Compound; Symmetry; System; Theory; Remark; Result; expt.
Ba2MgS2Br2; I4/mmm, tetragonal; -; PET-OMat-S (machine-learned potential); -; formation energy per atom -2.00 eV atom⁻¹; -
BeCdGe2As4; I-4, tetragonal; -; TASK; -; calculated lowest direct bandgap 1.133 eV; -
Na4AgI5; Immm; -; HSE06; -; "density ρ 4.199 g/cm^3; average nearest-neighbor distance 3.170 angstrom; unit-cell edge length a 4.530 angstrom; b 6.430 angstrom; c 22.66 angstrom; average distance from the Ag site to its 6 nearest neighbors 3.139 angstrom"; -
ZnPbSb2; I-42d; -; HSE06; -; mean atomic volume 33.1 A^3/atom; -
B1 PbSe; -; under an applied pressure of 4 GPa; GFN1-xTB (tight binding); -; mean atomic volume 25.0 A^3/atom; PbSe (Fm-3m) at ambient pressure: volume 28.67 Å³/atom (298 K, diffraction)
TiNb2Au9 intermetallic; P-3m1, trigonal; -; PBEsol; -; frequency of the lowest Γ-point optical mode (negative values denote imaginary frequencies) 27.92 1/cm; -
V2Pd intermetallic; Fmmm, orthorhombic; -; SCAN+rVV10; -; mean atomic volume 13.5 A^3/atom; -
Al4NP2As; Pmm2, orthorhombic; uniaxial [001] strain of -1%; r²SCAN; -; "unit-cell edge length a 3.741 angstrom; b 3.744 angstrom; c 10.19 angstrom; density ρ 3.012 g/cm^3; average nearest-neighbor distance 2.230 angstrom; shortest center-to-vertex distance in the As coordination polyhedron 2.387 angstrom"; -
MgRuO4; Pnc2; +1.6% biaxial strain in the (001) plane, other dimensions held; r²SCAN; -; calculated band gap 0.00 eV; -
MgRuIrSn intermetallic; F-43m, cubic; -; r²SCAN; -; electrical resistivity at 300 K 3.5 micro-ohm cm; -
Bi2O2Te; I4/mmm, tetragonal; -; LDA; -; mean atomic volume 19.5 A^3/atom; -
PbHg3SeTe3; R3m, rhombohedral; -; HSE06; -; calculated band gap 0.25 eV; -
VSbO5; P4/nmm, tetragonal; -; BEEF-vdW; -; formation energy per atom -1.67 eV atom⁻¹; -
HfCuNi; I4mm; -; r²SCAN; -; "density ρ 11.59 g/cm^3; average nearest-neighbor distance 2.635 angstrom; unit-cell edge length a 3.260 angstrom; c 8.106 angstrom; average distance from the Cu site to its 10 nearest neighbors 2.682 angstrom"; -
strontium copper oxide (SrCu2O2); I41/amd, tetragonal; uniaxial [110] strain of +1.6%; HSE06; -; calculated band gap 3.13 eV; unstrained SrCu2O2 (tetragonal, I41/amd): band gap 3.3 eV (direct)
Sc2HfCo3 intermetallic; P4/mmm, tetragonal; -; r²SCAN; -; mean atomic volume 15.6 A^3/atom; -
strontium bismuth sulfide (SrBi2S4); Cmcm, orthorhombic; -; LDA; doubtful: it includes the strain energy of another functional's geometry; formation energy per atom -0.98 eV atom⁻¹; -
In4Al3NP6; R3m, rhombohedral; -; HISS; -; mean atomic volume 21.6 A^3/atom; -
cesium copper sulfide (CsCu3S2); C2/m, monoclinic; -; PET-OMat-S (machine-learned potential); without LO-TO splitting; highest Γ-point phonon frequency 312 1/cm; -
Mg2GeO4; Imma, orthorhombic; at the lattice parameters of Mg2SiO4; optB86b-vdW; -; calculated lowest direct bandgap 3.579 eV; Mg2GeO4 (spinel, Fd-3m): optical gap 5.1 eV (film, spectroscopic ellipsometry)
lithium ruthenium fluoride (LiRuF6); P312, trigonal; biaxially strained by -1.2% in the (0001) plane; PBEsol; -; frequency of the lowest Γ-point optical mode (negative values denote imaginary frequencies) 116.0 1/cm; -
ordered Mg0.125Zn0.875S0.625Se0.375; P3m1, trigonal; -; optB88-vdW; -; calculated band gap 1.50 eV; -
MgAs4O8; P-1, triclinic; -; MACE-MPA-0 (machine-learned potential); -; mean atomic volume 15.2 A^3/atom; -
orthorhombic perovskite LaInO3; -; -; PBEsol; -; total (electronic + ionic) dielectric constant 26.3; static permittivity 23.7 (orthorhombic perovskite, single crystal)